First-principles data

[rVV10] NbF4 [No. 139], under biaxial strain of +3% in the (001) plane: V/N = 14 Å³ per atom
[DFT (LDA)] Pt3TaSe8 [No. 12], under an applied pressure of 2 GPa: electronic density of states near the Fermi level (within about 0.4 eV) = 0.342 states/eV per atom
[DFT (r2SCAN)] Ga6PtCa [No. 123], under biaxial strain of +1% in the (001) plane: electronic density of states near the Fermi level (within about 0.2 eV) = 0.255 states/eV per atom
[PET-OMAD-S+D3(BJ) (machine-learned potential)] ordered GaTe0.25Se0.75 [No. 186], ε_[1-100] = +1.5%, uniaxial: V/N = 24 Å³ per atom
[DFT (r2SCAN)] BiPbAg4 [No. 216]: density = 10.81 g/cc, mean nearest-neighbor separation = 3.007 Å, a-axis length = 8.046 Å, mean bond length between the Pb site and its 16 nearest neighbours = 3.372 Å
[DFT (PBEsol)] YIrInGa4 [P4/mmm]: a-axis length = 4.377 Å, unit-cell parameter c = 6.809 Å, density = 8.592 g/cc, mean nearest-neighbor separation = 2.688 Å
[MACE-MPA-0 (machine-learned potential)] Hf2Ge [No. 140]: V/N = 19 Å³ per atom
[MACE-MPA-0 (machine-learned potential)] PbCd2Se2Te [No. 156]: formation energy per atom = -0.5 eV atom⁻¹
[DFT (LDA)] TiCo2Mo [No. 139], under an applied pressure of 10 GPa: electronic density of states near the Fermi level (within about 0.2 eV) = 1.080 states/eV per atom, average band velocity magnitude at EF = 3.475 10⁵ m/s
[hybrid DFT (HSE06)] Al2YInN4 [No. 156]: theoretical lowest direct band-gap energy E_dir = 2.430 eV
[DFT (PBEsol)] Mo2TaSi3C6 [No. 156]: electronic density of states near the Fermi level (within about 0.4 eV) = 0.326 states/eV per atom
[DFT (PBEsol)] Pt2LaSi2 [No. 139]: formation energy per atom = -1.1 eV atom⁻¹
[HISS+SOC] NbNaSe2 [No. 187], cell parameters taken from NaNbS2: theoretical lowest direct band-gap energy E_dir = 1.889 eV
[DFT (r2SCAN)] wurtzite HgTe: lowest optical phonon frequency at Γ (imaginary shown as negative) = 17.05 cm⁻¹
[hybrid DFT (HSE06)] CrSBr [No. 59], cell parameters taken from CrSCl: maximum local spin moment = 2.810 μB; vs lab value: unstrained CrSBr (orthorhombic FeOCl-type, Pmmn): ordered moment = 3.09 μB (for Cr, 1.8 K, neutron powder diffraction)
[r2SCAN+D3(BJ)] C12H12N2Te2 [No. 2]: theoretical lowest direct band-gap energy E_dir = 1.573 eV